Simulation summary

rock-salt PbSe (Fm-3m)
functional: DFT (LDA)
remark: without LO-TO splitting
ω$_{max}$(Γ): 41 1/cm
measured: zone-centre TO phonon = 44 cm⁻¹ (300 K)

cubic Na$_2$S, -2% isotropic strain within the (001) plane
functional: DFT (PBEsol)
mean atomic volume: 22.2 Å³/atom
measured: unstrained Na2S (Fm-3m): volume = 23.39 Å³/atom (diffraction)